r2SCAN gives ThCr2Si2-type TlCo2S2 an energy of formation of -0.4 eV per atom.
r2SCAN gives hexagonal VCrGeC (space group P63mc) (spin-unpolarized) a density of 6.87 g/cm³, a cohesive energy of 5.14 eV/atom and a states at Fermi level of 0.814 per eV per atom.
r²SCAN+U predicts that orthorhombic Fr2NiCl4 (space group Cmcm) has a net moment of 0.0 μB per atom.
r²SCAN+rVV10 predicts that orthorhombic KMoBr4 (space group Cmcm) has a density of 3.99 g/cm³ and a cohesive energy of 3.21 eV/atom.
r2SCAN gives orthorhombic Cs2PbTa2O7 (space group Fmm2) a calculated band gap of 3.2 eV.
r2SCAN predicts that orthorhombic ScNiB4 (space group Cmmm) has an energy of formation of -0.6 eV per atom.
r²SCAN+D4 predicts that triclinic Ra2P2PoS5 (space group P-1) has an energy of formation of -1.2 eV per atom.
HSE06 predicts that rhombohedral Tl2Mg2Pt3Se6 (space group R-3m) has a calculated least direct gap of 1.81 eV.
HSE06 predicts that tetragonal CaZrAsN (space group P4/nmm) has a calculated least direct gap of 0.39 eV.
HSE06 gives monoclinic Ba4ZnS5 (space group C2/m) a calculated band gap of 3.0 eV.
r2SCAN predicts that monoclinic AcNi2Sn2 (space group C2/m) has a volume of 22 Å³ per atom.
r2SCAN gives cubic CsCaCrF6 (space group F-43m) (remark: the magnetic order is undecided) a net moment of 0.0 μB per atom.
r2SCAN gives cubic ErRh2Zn (space group Fm-3m) a volume of 16 Å³ per atom.
PBE predicts that U3Si2 (space group Pbam) has an energy of formation of -0.2 eV per atom. In the lab, U3Si2 (tetragonal U3Si2, P4/mbm) shows a formation enthalpy of -170.7 kJ/mol (tabulated experimental value).
r²SCAN+D3 predicts that monoclinic Ir2TeI4 (space group Cm) has a density of 7.81 g/cm³ and an energy above competing phases of 37 meV/atom.
r2SCAN predicts that orthorhombic Mn3AsS2 (space group Immm) has a volume of 18 Å³ per atom.